Calculated properties

- tetragonal VRe$_{2}$ in I4/mmm, No. 139: DFT-r2SCAN calculated band-gap energy 0.00 eV
- cubic strontium germanate: DD-RSH-CAM with spin-orbit coupling calculated band-gap energy 3.23 eV [measured: band gap = 2.7 eV (cubic perovskite)]
- rhombohedral ordered Sr$_{0.5}$Ca$_{0.5}$O in R$\bar{3}$m, No. 166: evGW0 calculated band-gap energy 6.18 eV
- La12BiNb3O28 in Pm: DFT-HSE06 calculated band-gap energy 3.78 eV